ordered In0.125Ga0.5Al0.375P (P-42m), substitutional S impurity at the P site (S(P)) (next to 1 Al, 2 Ga and 1 In), 1/16 substitution by r2SCAN+D3(BJ)-ATM => energy of substitution 0.37 eV
NbSe2Cl2 (P-1), sheet, 2 layers by HSE06+D3 => conduction-band effective mass 3.08 m₀
SrCO3 (Ama2) by MACE-MPA-0 (machine-learned potential) => V/N 14.7 Å³ per atom; vs observed: SrCO3 (Pnma): volume = 12.95 Å³/atom (diffraction)
CoSe2, slab cut parallel to the (001) plane, slab thickness of about 10 Å by DFT (PBEsol) => vacuum work function 5.21 eV
LiMgN (F-43m), (110) face, 5.3 Å slab by r2SCAN+rVV10 => ionisation energy 4.14 eV
In3SbTe2 (P-3m1), (10-10) face, 11.2 Å slab by r2SCAN meta-GGA => surface energy per unit area 0.42 J m⁻²
Na2RuF6 (P-31m), neutral Na vacancy (V(Na)), periodic cell with 27 atoms by r2SCAN meta-GGA => density of states within about 0.4 eV of the Fermi energy 0.201 states/eV per atom, spin polarisation near the Fermi level -100 %, total spin moment ms of the cell 7 Bohr magnetons, largest local spin magnetic moment μ_spin 1.494 Bohr magnetons
WAlO4 (Cmmm), substitutional Sb impurity at the W site (Sb(W)), 1/4 substitution by r2SCAN meta-GGA (remark: doubtful: the average over energy may be far from the value at the Fermi level itself, and can even change the other way) => density of states within about 0.4 eV of the Fermi energy 0.234 states/eV per atom